First-principles data

At the r2SCAN level, rhombohedral Li4AgCuBi2 in No. 160 (remark: doubtful: it includes the strain energy of another functional's geometry) shows an energy of formation of -0.35 eV/atom.
According to PBE, rhombohedral Hf3Si3N8 in No. 146 has an energy of formation of -1.14 eV/atom.
At the PBE level, tetragonal NiMo in No. 123 shows an energy of formation of 0.01 eV/atom.
At the PBE level, C14 ZrMn2 in No. 194 (remark: doubtful: it includes the strain energy of another functional's geometry) shows an energy of formation of -0.15 eV/atom. In experiments on ZrMn2 (P63/mmc), the formation enthalpy is -74.1 kJ/mol (powder, high-temperature direct synthesis calorimetry).
At the PBEsol level, PbSn3Se8 in Cmmm shows an energy of formation of -0.07 eV/atom.
At the SCAN level, 3C-carborundum in No. 216 (remark: doubtful: it includes the strain energy of another functional's geometry) shows an energy of formation of -0.34 eV/atom. Measurements on it find a formation enthalpy of -65.3 kJ/mol, or -0.338 eV/atom (cubic, beta, 298.15 K).
According to r2SCAN, cubic Sr2SnZrO6 in No. 225 has an energy of formation of -3.06 eV/atom.
At the SevenNet-0 (machine-learned potential) level, trigonal In2HfTaSi2 in No. 164 shows an energy of formation of 0.16 eV/atom.
According to PBE, rutile tungsten(IV) oxide in No. 136 (remark: doubtful: it includes the strain energy of another functional's geometry) has an energy of formation of -1.85 eV/atom. When WO2 (P21/c) is measured, the formation enthalpy is -589.9 kJ/mol (298 K).
At the TPSS level, rhombohedral AuIn2Sn2Sb in No. 160 (remark: doubtful: it includes the strain energy of another functional's geometry) shows an energy of formation of -0.01 eV/atom.
At the PBE level, Ba3Ti2ZrO9 in Amm2 shows an energy of formation of -3.18 eV/atom.
According to r2SCAN, rhombohedral Y3ScO6 in No. 148 has an energy of formation of -3.93 eV/atom.
At the PET-MAD-S 1.6+D3(BJ) (machine-learned potential) level, GeSnS3Se in P3m1 shows an energy of formation of -0.39 eV/atom.
According to PET-MAD-S 1.6 (machine-learned potential), alpha-RbAlF4 in P4/mbm has an energy of formation of -3.67 eV/atom.
At the revPBE level, orthorhombic Ca3Zn4P4 in No. 71 (remark: doubtful: it includes the strain energy of another functional's geometry) shows an energy of formation of -0.59 eV/atom.
At the LAK level, Pt8Ge3Si in Pmm2 (remark: doubtful: it includes the strain energy of another functional's geometry) shows an energy of formation of -0.24 eV/atom.